DFT results

AuInTe2 [I-42d] by GGA-PBEsol (remark: without LO-TO splitting) → highest-frequency Γ mode without LO–TO splitting 165 1/cm
niobium boride (Nb2B3) [Imm2], with the lattice vectors of W2B3 by AM05 → density of states within about 0.2 eV of the Fermi energy 0.415 states/eV per atom
Zr-Ti-Ag compound Zr4TiAg [P4/mmm] by r2SCAN meta-GGA → bulk resistivity × MFP, c direction 34.05 10⁻¹⁶ Ω m²
scheelite CaWO4, [001], [110] shear strain component = +0.75% by PET-MAD-S 1.6 (machine-learned potential) → ΔE vs. the undeformed cell 0.084 meV atom⁻¹, tangential stress 0.270 GPa
CaMnSi2O6 [R-3] by GW (G0W0@r²SCAN) → computed band gap 3.95 eV
SrAgAsO4 [Cmcm], with the lattice vectors of CaAgAsO4 by GGA-PBEsol (remark: without LO-TO splitting) → highest-frequency Γ mode without LO–TO splitting 850 1/cm
potassium tantalum oxide (KTaO3) [Pm-3m], -1.2% [001] uniaxial strain by r2SCAN meta-GGA → V/N 12.6 Å³/atom [measured: unstrained KTaO3 (Pm-3m): volume = 12.69 Å³/atom (298 K, diffraction)]
D022 WNi3 by GGA-PBEsol → Debye temperature from elastic constants 433.1 K
sodium vanadium chloride (NaVCl6) [R-3] by PET-OMAD-S (machine-learned potential) (remark: without LO-TO splitting) → highest-frequency Γ mode without LO–TO splitting 340 1/cm
Zn2SnSeS3 [Cm] by GGA-PBEsol → static εr 10.1
BiO2 [C2/c] by DFT-LDA → computed band gap 1.00 eV [measured: optical gap = 2.0 eV (monoclinic, powder, UV-Vis diffuse reflectance)]
Sn7STe6 [R-3m] by r2SCAN meta-GGA (remark: without LO-TO splitting) → highest-frequency Γ mode without LO–TO splitting 183 1/cm
Mo-Ag compound Mo3Ag [P2/m] by HSE06 hybrid DFT → V/N 15.9 Å³/atom
ruthenium aluminum oxide (RuAlO4) [P21/c] by PBEsol+SOC → density of states within about 0.4 eV of the Fermi energy 0.556 states/eV per atom, largest single-site spin moment (m_max) 0.464 μB, largest orbital moment magnitude on any atom 0.016 μB
silver aluminum sulfide (AgAlS2) [P3m1], -2.4% (11-20) biaxial strain, out-of-plane dimension fixed by WC → ΔE vs. the undeformed cell 15.85 meV atom⁻¹, avg. in-plane stress (+ = tension) -6.189 GPa
Pt-Mn compound PtMn [Pm-3m] by AM05 (remark: not the ground state) → V/N 14.5 Å³/atom [measured: PtMn (P4/mmm): volume = 13.79 Å³/atom (diffraction)]